{"compound": "Mn-Au-Ag compound MnAu6Ag2", "space_group": "C2/m", "system": "+1.2% biaxial strain in the (100) plane", "method": "DFT (r2SCAN)", "lattice constant a [Å]": 9.101, "lattice constant b [Å]": 4.099, "lattice constant c [Å]": 8.860, "density [g/cm³]": 15.41, "mean distance to the nearest neighbour [Å]": 2.861, "shortest distance from Ag to its first shell of neighbours [Å]": 2.865}
{"compound": "sodium bismuth titanium oxide NaBiTi2O6", "space_group": "C2/c", "method": "HISS", "computed band gap [eV]": 5.27, "experiment": "Bi0.5Na0.5TiO3 (rhombohedral perovskite, R3c): band gap 3.3 eV"}
{"compound": "Ag", "space_group": "Fm-3m", "system": "+1.5% biaxial strain in the (110) plane", "method": "DFT (PBEsol)", "volume [Å³ per atom]": 16.9, "experiment": "unstrained Ag (Fm-3m): volume 17.05 Å³/atom (293 K, diffraction)"}
{"compound": "Ag-In-Sn compound Ag8In3Sn", "space_group": "R3m", "system": "+3% uniaxial strain along [0001]", "method": "PET-OMat-S (machine-learned potential)", "volume [Å³ per atom]": 21.1}
{"compound": "KVCl6", "space_group": "F-43m", "system": "+2% uniaxial strain along [111], other dimensions held", "method": "hybrid DFT (HSE06)", "computed band gap [eV]": 2.01}
{"compound": "Cr-Pd-Cu compound CrPd2Cu6", "space_group": "C2/m", "method": "DFT (PBEsol)", "volume [Å³ per atom]": 12.4}
{"compound": "Rh-Cu compound Rh5Cu2", "space_group": "Immm", "system": "-1.2% uniaxial strain along [001]", "method": "HSE12s", "volume [Å³ per atom]": 13.0}
{"compound": "V4GaGeC2", "space_group": "P-6m2", "method": "MACE-MPA-0 (machine-learned potential)", "bulk modulus [GPa]": 177}
{"compound": "scandium nickel telluride Sc7Ni2Te2", "space_group": "Imm2", "system": "+3% uniaxial strain along [100]", "method": "SevenNet-l3i5 (machine-learned potential)", "volume [Å³ per atom]": 21.6}
{"compound": "C3I3N3", "space_group": "R-3c", "method": "r²SCAN+D3(BJ)", "electron effective mass [electron masses]": 1.30}
{"compound": "ReMoVSe5Te", "space_group": "Cm", "system": "+3.6% shear strain between [010] and [100]", "method": "HSE06+D3", "mean distance to the nearest neighbour [Å]": 2.483, "shortest distance from Re to its first shell of neighbours [Å]": 2.475, "longest distance from Re to its first shell of neighbours [Å]": 2.492}
{"compound": "copper gallium vanadium sulfide Cu2GaVS4", "space_group": "I-4", "method": "DFT (r2SCAN)", "remark": "doubtful", "hole mass (harmonic mean over directions) [m_e]": 1.130}
{"compound": "Co-Pd-Ni compound CoPd2Ni6", "space_group": "C2/m", "method": "DFT (r2SCAN)", "density of states within about 0.2 eV of the Fermi level [states/eV per atom]": 1.007, "spin polarisation near the Fermi level [%]": -75.52, "largest spin moment on one atom [μB]": 2.091}
{"compound": "Ti-Ga compound Ti5Ga6", "space_group": "Cmmm", "method": "DFT (r2SCAN)", "density [g/cm³]": 6.280, "mean distance to the nearest neighbour [Å]": 2.582, "lattice constant a [Å]": 4.071, "lattice constant b [Å]": 27.93, "lattice constant c [Å]": 3.059, "mean distance from the Ga site to its first shell of neighbours [Å]": 2.498}
{"compound": "vanadium tantalum carbide V2TaC2", "space_group": "C2/c", "method": "hybrid DFT (HSE06)", "lowest optical phonon at the zone centre (negative if imaginary) [cm⁻¹]": 149.6}
{"compound": "calcium palladium oxide CaPdO3", "space_group": "P63mc", "method": "DFT (r2SCAN)", "hole mass (harmonic mean over directions) [m_e]": 2.061}
{"compound": "ZnGeP2", "space_group": "Pmn21", "method": "sX-LDA", "onset of strong absorption (10 per μm) [eV]": 1.973, "reflectance at 589 nm [%]": 35.77, "refractive index at 589 nm": 3.893, "extinction coefficient at 589 nm": 0.552, "refractive index at 193 nm": 1.762, "extinction coefficient at 193 nm": 2.717, "experiment": "ZnGeP2 (I-42d): refractive index 3.14 (at 2300 nm)"}
{"compound": "zirconium palladium silicide ZrPdSi", "space_group": "Pnma", "method": "hybrid DFT (HSE06)", "volume [Å³ per atom]": 16.3}
{"compound": "silver silicide Ag2Si3", "space_group": "P63/mmc", "method": "DFT (PBEsol)", "computed band gap [eV]": 0.00}
{"compound": "gadolinium copper oxide GdCuO2", "space_group": "P63/mmc", "method": "DFT (PBEsol)", "lattice constant a [Å]": 3.590, "lattice constant c [Å]": 11.28, "density [g/cm³]": 6.668, "mean distance to the nearest neighbour [Å]": 1.928}
{"compound": "chalcopyrite MgSiAs2", "method": "DFT (PBEsol)", "formation energy [eV per atom]": -0.28}
{"compound": "CrPt9Cu2", "space_group": "P4/mmm", "method": "DFT (r2SCAN)", "density of states within about 0.4 eV of the Fermi level [states/eV per atom]": 0.923, "spin polarisation near the Fermi level [%]": 16.39, "largest spin moment on one atom [μB]": 3.154}
{"compound": "WMo2", "space_group": "P-1", "system": "at 5 GPa", "method": "DFT (r2SCAN)", "longest distance from Mo to its first shell of neighbours [Å]": 2.726, "change in volume [%]": -1.654}
{"compound": "barium zirconium oxide BaZrO3", "space_group": "I4/mcm", "method": "DFT (r2SCAN)", "elastic constant C11 [GPa]": 275.5, "elastic constant C12 [GPa]": 93.88, "elastic constant C13 [GPa]": 93.65, "elastic constant C33 [GPa]": 318.1}